Simulation summary

| Formula | Space group | System | measured | Theory | Computed smallest direct band-gap energy E_g,dir [eV] |
|---|---|---|---|---|---|
| BaSO4 | Pnma | - | - | HSE06+D3 | 8.37 |
| marcasite-type RuSb2 | - | geometry: r2SCAN | smallest direct gap = 0.79 eV (orthorhombic marcasite-type, single crystal, along c, infrared reflectivity) | DD-r2SCANH | 0.77 |
| β-Ga2Se3 | #9 | geometry: r2SCAN | band gap = 2.28 eV (optical absorption edge) | CAM-B3LYP | 4.61 |
| tetragonal zircon VBiO4 | #141 | - | - | vdW-DF2 | 2.74 |
| β-GaLiO2 | - | geometry: r2SCAN | band gap = 5.6 eV (orthorhombic) | QSGW | 7.78 |
| NaInTe2O6 | #61 | geometry: r2SCAN | - | DD-r2SCANH with spin-orbit coupling | 5.35 |
| willemite-type Zn2GeO4 | - | - | band gap = 4.68 eV | r²SCAN | 2.68 |
| Hg3Tl2Se4 | #15 | - | optical gap = 1.57 eV (at an unstated temperature) | r2SCANh | 2.20 |